{"compound": "ZnS", "space_group": "Imm2", "system": "ε_biaxial = +0.75%, strain plane (110)", "method": "DFT-r2SCAN", "computed largest energy gap near the Fermi level [eV]": 2.692, "computed energy separation between the highest filled and lowest empty states [eV]": 2.692, "experiment": "unstrained ZnS (zinc blende, F-43m): band gap 3.7 eV"}
{"compound": "MgZn₅O₆", "space_group": "P3m1", "system": "neutral vacant O site (site 4 of 6), 36-atom simulation cell", "method": "DFT-PBE", "computed largest energy gap near the Fermi level [eV]": 1.045, "computed energy separation between the highest filled and lowest empty states [eV]": 1.045}
{"compound": "Ge3Si7", "space_group": "Cm", "method": "GFN1-xTB (tight binding)", "computed largest energy gap near the Fermi level [eV]": 0.407, "computed energy separation between the highest filled and lowest empty states [eV]": 0.407, "experiment": "Si0.7Ge0.3 (alloy, amorphous): optical gap 1.5 eV (film, hydrogenated (a-SiGe:H), Tauc plot)"}
{"compound": "Li₂S", "space_group": "Immm", "system": "ε_biaxial = +3.6%, strain plane (110)", "method": "DFT-PBE", "computed largest energy gap near the Fermi level [eV]": 3.286, "computed energy separation between the highest filled and lowest empty states [eV]": 3.286}
{"compound": "willemite-II Si3N4", "space_group": "I-43d", "method": "PBEsol0", "computed largest energy gap near the Fermi level [eV]": 6.193, "computed energy separation between the highest filled and lowest empty states [eV]": 6.193, "experiment": "Si3N4 (amorphous): band gap 5.0 eV (stoichiometric)"}
{"compound": "SnPtS₄", "space_group": "P3m1", "method": "DFT-PBE", "computed largest energy gap near the Fermi level [eV]": 0.705, "computed energy separation between the highest filled and lowest empty states [eV]": 0.705}
{"compound": "MgHg4S5", "space_group": "I-4m2", "system": "P substituting for S (site 2 of 3), 10% P", "method": "DFT-HSE06", "computed largest energy gap near the Fermi level [eV]": 0.668, "computed energy separation between the highest filled and lowest empty states [eV]": 0.000}
{"compound": "GaAl₅Sb₆", "space_group": "P3m1", "system": "neutral Li interstitial defect, 36-atom simulation cell", "method": "SCAN", "computed largest energy gap near the Fermi level [eV]": 0.748, "computed energy separation between the highest filled and lowest empty states [eV]": 0.000}
{"compound": "LiNbO2", "space_group": "Cmcm", "system": "N substituting for O, under -1% of biaxial strain in the (11-20) plane, 25% N", "method": "DFT-HSE06", "remark": "doubtful", "computed largest energy gap near the Fermi level [eV]": 1.265, "total magnetization of the cell [μ_B]": 0.389, "largest local magnetic moment (spin contribution) [μ_B]": 0.250}
{"compound": "ZnSiO₃", "space_group": "C2/m", "method": "DFT-PBE", "computed largest energy gap near the Fermi level [eV]": 2.775, "computed energy separation between the highest filled and lowest empty states [eV]": 2.775}
{"compound": "InVO4", "space_group": "Cmcm", "system": "Sn substituting for In, 25% Sn", "method": "PBE0", "computed largest energy gap near the Fermi level [eV]": 3.523, "computed energy separation between the highest filled and lowest empty states [eV]": 0.000}
{"compound": "ScBiFe2O6", "space_group": "R3", "method": "DFT-PBEsol", "computed largest energy gap near the Fermi level [eV]": 1.000, "computed energy separation between the highest filled and lowest empty states [eV]": 1.000}
{"compound": "w-AlN", "system": "neutral vacant N site, 36-atom simulation cell", "method": "DFT-PBE", "computed largest energy gap near the Fermi level [eV]": 2.701, "computed energy separation between the highest filled and lowest empty states [eV]": 0.000, "experiment": "undoped AlN (wurtzite, P63mc): band gap 6.2 eV (300 K, direct)"}
{"compound": "Hf₃N₂O₃", "space_group": "Cmcm", "method": "PBE0+D3(BJ)", "computed largest energy gap near the Fermi level [eV]": 5.337, "computed energy separation between the highest filled and lowest empty states [eV]": 5.337}
{"compound": "W4SeS7", "system": "neutral S vacancy (site 3 of 3) in a sheet, 36-atom cell", "method": "HSE06@PBE", "computed largest energy gap near the Fermi level [eV]": 1.975, "computed energy separation between the highest filled and lowest empty states [eV]": 1.975}
{"compound": "antifluorite Li₂Se", "space_group": "Fm3̄m", "system": "I atom occupying a Se lattice site, 1/16 substitution", "method": "PW91", "computed largest energy gap near the Fermi level [eV]": 2.779, "computed energy separation between the highest filled and lowest empty states [eV]": 0.000}
{"compound": "Al₄Se₃S", "space_group": "P3m1", "system": "Sn atom occupying an Al lattice site (site 2 of 4), 1/16 substitution", "method": "DFT-HSE06", "computed largest energy gap near the Fermi level [eV]": 1.398, "computed energy separation between the highest filled and lowest empty states [eV]": 0.000}
{"compound": "Ga₇As₃PSb₃", "space_group": "P1", "system": "Be atom occupying a Ga lattice site (site 4 of 7), 1/14 substitution", "method": "DFT-PBE", "computed largest energy gap near the Fermi level [eV]": 0.250, "computed energy separation between the highest filled and lowest empty states [eV]": 0.000}
{"compound": "scheelite HfGeO₄", "system": "Zr atom occupying a Hf lattice site, 1/4 substitution", "method": "DFT-PBEsol", "computed largest energy gap near the Fermi level [eV]": 3.911, "computed energy separation between the highest filled and lowest empty states [eV]": 3.911}
{"compound": "hexagonal Gd₂O₃", "space_group": "P3̄m1", "method": "HSEsol", "computed largest energy gap near the Fermi level [eV]": 5.173, "computed energy separation between the highest filled and lowest empty states [eV]": 5.173, "largest local magnetic moment (spin contribution) [μ_B]": 6.842, "experiment": "Gd2O3 (Ia-3): band gap 5.3 eV (approximate)"}
{"compound": "In2AlPAs2", "space_group": "P3m1", "method": "AM05", "computed largest energy gap near the Fermi level [eV]": 0.349, "computed energy separation between the highest filled and lowest empty states [eV]": 0.349}
{"compound": "HfZrN₂Cl₂", "space_group": "R3m", "method": "HSE06@PBE", "computed largest energy gap near the Fermi level [eV]": 3.151, "computed energy separation between the highest filled and lowest empty states [eV]": 3.151}
{"compound": "sillimanite (Al₂SiO₅)", "system": "neutral vacant O site (next to 3 Al), 32-atom simulation cell", "method": "DFT-r2SCAN", "computed largest energy gap near the Fermi level [eV]": 3.793, "computed energy separation between the highest filled and lowest empty states [eV]": 3.793, "experiment": "undoped Al2SiO5 (Pnma): band gap 9.1 eV (single crystal, XPS valence edge plus core-level electron energy loss onset)"}
{"compound": "Ga₃AlO₆", "space_group": "Cm", "system": "N atom occupying an O lattice site (site 3 of 6), N doping level: 16.7%", "method": "DFT-PBEsol", "remark": "doubtful: the moment doesn't fit the electron count, so bands are partly filled on this k-mesh", "computed largest energy gap near the Fermi level [eV]": 2.173, "computed energy separation between the highest filled and lowest empty states [eV]": 0.000, "experiment": "Al0.5Ga1.5O3 (alloy, monoclinic beta, C2/m): band gap 5.15 eV (film, XPS energy loss onset)"}